Crystal & Symmetry & Case & Functional & Remark & Result & observed \\
\hline
InAs & Pa-3 & (001) surface, 11.3 Å film & PBEsol & - & EA 4.44 eV & InAs (F-43m): electron affinity = 4.9 eV \\
(10$\bar{1}$0)-oriented rhombohedral RhPt surface & R$\bar{3}$m & 3.9 Å film & PBE & - & mean density of states in a window of roughly ±0.2 eV centred on E$_F$ 2.087 states/eV per atom & - \\
hexagonal WTaS$_2$Se$_2$ & P$\bar{6}$m2 & neutral V$_{\mathrm{Se}}$ defect, 24-atom cell, from the pure elements & rev-vdW-DF2 & doubtful: it includes the strain energy of another functional's geometry & ΔE$_f$ 2.30 eV & - \\
tetragonal ThCr$_2$Si$_2$ & I4/mmm & Ta$_{\mathrm{Th}}$ defect, 1 in 5 & r2SCAN & doubtful: it includes the strain energy of another functional's geometry & ΔE$_{sub}$ 3.93 eV & - \\
(101)-oriented tetragonal Ni$_2$B surface & I4/mcm & 8.0 Å film & PBE & - & mean density of states in a window of roughly ±0.2 eV centred on E$_F$ 0.625 states/eV per atom & - \\
orthorhombic FePI & Pmn2$_1$ & neutral Cu$_{\mathrm{i}}$ defect, 24-atom cell & PBEsol & - & calculated largest energy gap near the Fermi level 0.303 eV; calculated gap between the highest occupied and lowest unoccupied levels 0.000 eV & - \\
tetragonal NiRu & P4/mmm & - & PBEsol & - & mean density of states in a window of roughly ±0.4 eV centred on E$_F$ 1.372 states/eV per atom; intraband plasma frequency ω$_p$ (isotropic average) 7.538 eV; in-plane Drude plasma frequency 7.782 eV; ω$_p$ ∥ c 7.024 eV; direction-averaged resistivity scaling figure of merit (ρ$_{0λ}$) 4.380 10⁻¹⁶ Ω m²; in-plane ρ$_0$ × λ (⊥ c) 4.280 10⁻¹⁶ Ω m² & - \\
tetragonal TaWMo & I4mm & Nb$_{\mathrm{Ta}}$ defect, 1 in 9 & r2SCAN+SOC & doubtful: it includes the strain energy of another functional's geometry & ΔE$_{sub}$ 0.22 eV & - \\
orthorhombic PdNiGe$_2$ & Pmn2$_1$ & - & PBE & - & mean density of states in a window of roughly ±0.2 eV centred on E$_F$ 0.271 states/eV per atom & - \\
monoclinic ordered Zr$_{0.5}$Ti$_{0.5}$Se$_{1.5}$Te$_{0.5}$ & Pm & Hf$_{\mathrm{Ti}}$ defect, 1 in 4 & rev-vdW-DF2 & - & mean density of states in a window of roughly ±0.4 eV centred on E$_F$ 0.346 states/eV per atom & - \\
vacancy-ordered double perovskite Rb2PdCl6 & Fm-3m & - & PBEsol & - & formation enthalpy -1.26 eV per atom & - \\
Hf4Se3S5 & Cm & sheet, 3 layers & PBE+D3(BJ) & - & mean nearest-neighbor separation 2.568 angstrom; geometric thickness (center to center of the outermost atoms) 15.12 angstrom; mean interlayer d-spacing 5.937 angstrom & - \\
monoclinic ordered W$_{0.5}$Mo$_{0.5}$SSe & Pm & - & LDA (VWN) & doubtful & effective mass of electrons 0.58 m0 & - \\
(11$\bar{2}$0)-oriented trigonal ordered Hg$_{0.5}$Zn$_{0.5}$Se surface & P3m1 & 8.3 Å film & HSE06 & - & calculated E$_{gap}$ 2.13 eV & - \\
delta-NbNi$_3$ & - & - & PBEsol & - & unit-cell parameter a 4.195 angstrom; b 5.047 angstrom; cell parameter along the c axis 4.496 angstrom & a = 4.26, b = 5.116, c = 4.565 Å (diffraction, on the paper's own axes) \\
monoclinic ordered Sn$_{0.25}$Ge$_{0.75}$Te & Cm & neutral V$_{\mathrm{Te}}$ defect (site 2 of 3), 24-atom cell & PBEsol & - & calculated gap between the highest occupied and lowest unoccupied levels 0.000 eV & - \\